Simulation summary

1. Cd$_{3}$MgTe$_{4}$ (P3m1, No. 156): PBE+D3 average volume per atom 34.1 Å^3/atom
2. TiVCN (R3m, No. 160), -1.5% [0001] uniaxial strain: PET-OMAD-S (machine-learned potential) strain energy 2.444 meV atom⁻¹, σ (uniaxial, tension positive) -5.753 GPa
3. SnTiSe$_{2}$Te$_{2}$, free-standing 2D crystal: rVV10 (remark: doubtful) electron work function 5.49 eV
4. In3Li5O4 (Cm): r2SCAN (remark: doubtful: it includes the strain energy of another functional's geometry) formation energy -1.39 eV per atom
5. CoRuSi$_{2}$ (P2$_{1}$, No. 4): SevenNet-l3i5 (machine-learned potential) (remark: without LO-TO splitting) ω$_{max}$(Γ) 398 cm⁻¹
6. Zn$_{2}$Nb (Fd$\bar{3}$m, No. 227): r²SCAN+SOC (remark: without LO-TO splitting) ω$_{max}$(Γ) 329 cm⁻¹
7. Ag$_{2}$Na (Fd$\bar{3}$m, No. 227), under 2.5 GPa: WC average volume per atom 19.5 Å^3/atom; vs experiment: Ag2Na (Fd-3m) at ambient pressure: volume = 20.72 Å³/atom (diffraction)
8. Al$_{2}$GaInO$_{6}$ (R3, No. 146), -1% [0001] uniaxial strain: r²SCAN+D3(BJ) strain energy 0.948 meV atom⁻¹, σ (uniaxial, tension positive) -3.133 GPa